DFT results

r²SCAN+D3(BJ)-ATM gives Mg6Se7Zn [R-3m] (remark: doubtful: it includes the strain energy of another functional's geometry) a ΔHf of -1.3 eV/atom.

DFT-PBEsol gives GeO8Si2Sn [Pm] (-1.5% (001) biaxial strain) an electron effective mass of 0.35 mₑ.

PBE+U predicts that B3LuMn4O10 [Cm] has a cell parameter a of 7.776 Å, a cell parameter along the b axis of 15.58 Å, a c of 3.351 Å and a conventional-cell β of 100.2 degrees.

DFT-PBE predicts that NiSc2Se4 [Fd-3m] (remark: not the ground state) has a density of 4.768 g/cm3, an average nearest-neighbor distance of 2.480 Å, a cell parameter a of 10.90 Å and a mean distance between the nickel site and the 4 closest atoms of 2.390 Å.

GFN1-xTB (tight binding) predicts that S2Zr [P42/nmc] has a V/N of 21 Å³/atom.

DFT-PBEsol predicts that wurtzite TeZn [P63mc] (under an applied pressure of 4 GPa) has a calculated min. direct gap of 1.592 eV. Measurements on TeZn (P63mc) find a band gap of 2.3 eV (nanostructure, micro-photoluminescence of single nanowires at room temperature).

PBE+rVV10L predicts that GeO2Sn [P4mm] has a directionally averaged hole effective mass (harmonic mean) of 1.106 mₑ.

rev-vdW-DF2 gives a nanosheet of S2SnTe2Zr (under an in-plane biaxial strain of +0.75%) (remark: doubtful) a work function Φ of 4.6 eV.

DFT-PBEsol gives HfTiO4 [I-4m2] a ΔHf of -3.4 eV/atom. When HfTiO4 (orthorhombic alpha-PbO2 type, disordered, Pbcn) is measured, the formation enthalpy is -2034 kJ/mol (powder, 298 K, oxide-melt solution calorimetry with tabulated oxide enthalpies).

rVV10 predicts that AlGe2SbTe5 [P3m1] has a cell parameter a of 4.254 Å, a c of 17.09 Å, a density of 5.776 g/cm3 and an average nearest-neighbor distance of 2.946 Å.

MACE-MPA-0 (machine-learned potential) gives RbPt2S3 [R-3m] a K0 of 30 GPa.

PET-MAD-S 1.6 (machine-learned potential) predicts that AgAu4La2Pb [R-3m] (-3% (10-10) biaxial strain) has a V/N of 23 Å³/atom.